Simulation summary

Compound  Symmetry  System  observed  Theory  Result
Ba3V2O8  R-3m  -  band gap 3.8 eV (powder, diffuse reflectance)  DFT-LDA  computed direct band gap 3.887 eV
wurtzite aluminum monophosphide  P6₃mc  -0.8% biaxial strain in the (0001) plane  unstrained AlP (zincblende, F-43m): smallest direct gap 3.62 eV (300 K, excitonic gap, photoluminescence)  r2SCAN50  computed direct band gap 5.739 eV
chalcopyrite CuBSe₂  -  +1.5% biaxial strain in the (001) plane, other dimensions held  -  HSE  computed direct band gap 2.428 eV
Hg3Zn2S4Te  R3m  -  -  HISS  computed direct band gap 0.851 eV; directional harmonic mean hole mass ⟨1/mh*⟩⁻¹ 0.291 m0
enargite-type copper(I) tetrathiophosphate  -  -0.8% biaxial strain in the (001) plane  -  B3PW91  computed direct band gap 2.773 eV
MgGa₂PbN₄  Pmm2  on the lattice of MgGa2SnN4  -  HSE12  computed direct band gap 1.568 eV
Pb₄SnTe₅  R3̄m  -1% biaxial strain in the (0001) plane  Pb0.8Sn0.2Te (alloy, Fm-3m): band gap 0.21 eV (300 K, p-type, electrolyte contact, near-surface region, capacitance-voltage extrapolation)  GGA-PBEsol  computed direct band gap 0.435 eV
Ga5C3N  P63mc  -  -  HSE  computed direct band gap 1.306 eV
ordered FeAl₁.₅Ga₀.₅  C2  +0.5% biaxial strain in the (001) plane  -  MN15  computed direct band gap 2.675 eV
bismuth selenide bromide  P2₁/m  +2.25% shear strain between [010] and [100]  BiSeBr (Pnma): smallest direct gap 1.54 eV (film, room-temperature photoluminescence peak)  HSE06+D3  computed direct band gap 2.340 eV; elastic strain energy 0.219 meV per atom; shearing stress 0.092 GPa
Ag₂CuPS₄  I4̄  -  -  TASK  computed direct band gap 2.261 eV
gallium sesquiselenide  I4₁md  -1.2% biaxial strain in the (001) plane  unstrained Ga2Se3 (α, sphalerite, F-43m): smallest direct gap 2.1 eV  GW (G₀W₀@r2SCAN)  computed direct band gap 3.206 eV
ZrAuIn  F4̄3m  -  -  HSEsol  computed direct band gap 0.896 eV
Ca₂PbCl₆  C2/m  -  -  DFT-LDA  computed direct band gap 3.692 eV
TiSi₃C₄  P3m1  -  -  HSE  computed direct band gap 2.160 eV
ordered Sr₀.₅Ca₀.₅O  R3̄m  -1.5% biaxial strain in the (11-20) plane  -  HSE  computed direct band gap 5.130 eV